First-principles data

formula; symmetry; measured; theory; remark; result
Cs2Ba3(P2O7)2; P2_12_12_1, no. 19; volume = 17.60 Å³/atom (296 K, diffraction); HSE06 hybrid DFT; -; cell volume per atom 18.0 Å3/atom
C15 ZrFe2; -; net moment = 1.15 μB/atom (at 4.2 K, from the saturation magnetisation, on a single crystal); vdW-DF3-opt2; -; net spin moment 0.99 μ_B/atom
chalcopyrite ZnGeP2; I-42d, no. 122; highest zone-centre phonon = 399 cm⁻¹ (optical phonon spectroscopy); r2SCAN meta-GGA; without LO-TO splitting; highest Γ-point phonon frequency 394 1/cm
FeBr2; P-3m1; a = 3.74, c = 6.17 Å (CdI2 type); r2SCAN+rVV10; -; "unit cell dimension a 3.735 Å; c 6.191 Å"
CTGS (Ca3Ga3TaSi2O14); -; C33 = 227.3 GPa (296 K, at constant electric field), C44 = 41.5 GPa (impedance and pulse-echo), C66 = 38.3 GPa (4.2 K, ultrasonic pulse-echo); revPBE+D3; -; "C33 214 GPa; C44 31.7 GPa; C66 38.0 GPa"
CoFe2O4; Imma; -; r2SCAN+U; -; cell volume per atom 10.6 Å3/atom
kosmochlor (NaCrSi2O6); -; -; rev-vdW-DF2; -; "C33 273 GPa; C44 66.4 GPa; C66 96.0 GPa"
Tl3TaS4; I-43m; volume = 28.20 Å³/atom (diffraction); LAK; -; cell volume per atom 31.1 Å3/atom
hauerite (MnS2); -; band gap = 2.0 eV (approximate value quoted from Zhou et al.); r2SCAN meta-GGA; -; calculated VBM–CBM gap 1.09 eV
diamond cubic Si; -; refractive index = 3.42 (infrared); revPBE+D3; "D3 may have made this false; of the electrons alone, at long wavelengths"; "RI 3.56; optical anisotropy Δn 0.000"
gamma-TiAl; P4/mmm, no. 123; TiAl (tetragonal P4/mmm): a = 2.831, c = 4.067 Å (phase in multiphase Ta-doped Ti-Al alloy, XRD Rietveld refinement); MS2; -; "unit cell dimension a 2.807 Å; c 4.079 Å"
cyanospinel K2Zn(CN)4; -; a = 12.565 Å (spinel); r2SCAN0; -; unit cell dimension a 12.510 Å